Simulation summary

At the vdW-DF-C09 level, YNa2KBr5Cl (space group P1) (remark: doubtful: it includes the strain energy of another functional's geometry) shows a KNa2YCl6–KNa2YBr6 mixing energy (R3 endmembers as reference) of -1.450 meV/atom.

According to DFT-PBEsol, mercury on the gallium site in GaAuSc (space group P-6m2) (substitution level 1/12) (remark: doubtful) has an energy of substitution of 0.8 eV.

At the OFR2 level, oxygen on the carbon site in AlV2C MAX phase (substitution level 1/8) shows a D(E) averaged from about 0.4 eV below to about 0.4 eV above EF of 0.585 states/eV per atom.

At the hybrid DFT (HSE06) level, the (010) surface of GaZnNO (space group Pmc2_1) (film thickness 11.2 Å) shows a calculated Eg^dir of 2.708 eV.

According to hybrid DFT (HSE06), the (110) surface of HfTa4Ir5 (space group P4/mmm) (4.1 Å film) has a D(E) averaged from about 0.2 eV below to about 0.2 eV above EF of 0.690 states/eV per atom.

In the lab, HgK2Cl4 (Pnma) shows a volume of 30.60 Å³/atom (diffraction). According to MACE-MPA-0+D3(BJ) (machine-learned potential), HgK2Cl4 (space group C2/m) has a volume of 29 Å³/atom.

According to MS0, ordered W0.5Mo2.5Al (space group P-4m2) has a D(E) averaged from about 0.4 eV below to about 0.4 eV above EF of 0.427 states/eV per atom.

According to M06-SX, ordered Hf0.5Zr0.5O2 (space group I4_1/a) has a calculated Eg of 6.7 eV.

Measurements on Si0.8C0.2 (alloy, amorphous) find a band gap of 2.0 eV (film, plasma-deposited from SiH4 and C2H4). At the DFT (LDA) level, As substituting for C in Si4C (space group C2) (1 in 8) shows a calculated maximum gap around the Fermi energy of 0.437 eV and a calculated occupied-unoccupied gap of 0.000 eV.

According to PET-OMat-S (machine-learned potential), nickel on the platinum site in L12-ordered Pt3Cr (substitution level 1/24) has an energy of substitution of 0.2 eV.

According to SCAN+rVV10, bromine on the sulfur site (next to 1 Nb and 2 Ta) in WNb2TaS8 (space group Pmm2) (substitution level 1/16) has a D(E) averaged from about 0.4 eV below to about 0.4 eV above EF of 0.399 states/eV per atom.

According to MACE-MPA-0 (machine-learned potential), mercury on the aluminum site in Al6Ca4O13 (space group I-43m) (substitution level 1/12) has an energy of substitution of 7.8 eV.

At the SevenNet-l3i5 (machine-learned potential) level, antimony on the germanium site (site 6 of 8) in SnGe2 (space group Cm) (substitution level 1/24) shows an energy of substitution of 0.3 eV.

According to r2SCAN+rVV10+SOC, Mg substituting for In in LaAuZn2In (space group I-4m2) (1 in 5) (remark: doubtful: it includes the strain energy of another functional's geometry) has an energy of substitution of 0.4 eV.

At the DFT (r2SCAN) level, the (10-10) surface of Ru3Sc3BP2 (space group P-62m) (film thickness 16.9 Å) shows a calculated Eg of 0.0 eV.

According to DFT-PBEsol, the (110) surface of ZnAgSr2 (space group P4/mmm) (film thickness 10.9 Å) has a D(E) averaged from about 0.2 eV below to about 0.2 eV above EF of 0.805 states/eV per atom.